First-principles data

AM05 predicts that Pb$_{3}$Bi(PO$_{4}$)$_{3}$ in Cc, #9 has a volume of 15.1 Å^3/atom.
revTPSS gives CdCl2-type MnCl$_{2}$ (remark: in its own antiferromagnetic order) a net magnetization of 0.00 Bohr magnetons per atom.
AM05 predicts that AuSe in C2/m, #12 has an a of 8.865 Å, a unit cell dimension b of 3.695 Å, a c of 6.307 Å and a unit cell parameter beta of 105.58 degrees. When AuSe (C2/m) is measured, a = 8.355, b = 3.663, c = 6.262 Å (X-ray diffraction, on the paper's own axes).
PBE+D3 gives Cs3Sb2Br9 in P-3m1 a computed smallest direct gap of 1.86 eV. In the lab, it shows an optical gap of 2.3 eV (powder).
r2SCAN gives tetragonal Mo5Si3 in I4/mcm a ΔH$_{f}$ of -0.40 eV atom⁻¹. Experimentally, it has a formation enthalpy of -74 kcal/mol, or -0.401 eV/atom (298 K).
BEEF-vdW predicts that Heusler Ru$_{2}$TiSi has a volume of 13.5 Å^3/atom.
optB86b-vdW gives Re$_{2}$C in P6$_{3}$/mmc, #194 an a of 2.851 Å and a c of 9.869 Å. Measurements on it find a = 2.842, c = 9.858 Å (powder XRD).
HSE06+D3 predicts that Cs$_{2}$AgBiBr$_{6}$ in Fm$\bar{3}$m, #225 has a ΔH$_{f}$ of -1.26 eV atom⁻¹.
RPBE gives spinel ZnCr$_{2}$S$_{4}$ an isotropic shear modulus of 39.1 GPa, an E$_{iso}$ of 101 GPa, an isotropic transverse contraction ratio of 0.286, a C$_{11}$ of 121 GPa, a C$_{12}$ of 56.9 GPa and a C$_{13}$ of 56.9 GPa.
r2SCANh predicts that K$_{2}$Mg(CO$_{3}$)$_{2}$ in R$\bar{3}$m, #166 has an a of 5.139 Å and a c of 17.194 Å. Experiment gives K2Mg(CO3)2 (R-3m) a = 5.155, c = 17.31 Å (298 K, synchrotron powder XRD).
r2SCAN gives Li$_{2}$In$_{2}$GeSe$_{6}$ in Cc, #9 a cohesive energy of 3.29 eV atom⁻¹.
HSE06 gives vacancy-ordered double perovskite Rb$_{2}$SnBr$_{6}$ in Fm$\bar{3}$m, #225 (using the r2SCAN-rVV10 relaxed structure) a computed VBM–CBM gap of 2.24 eV.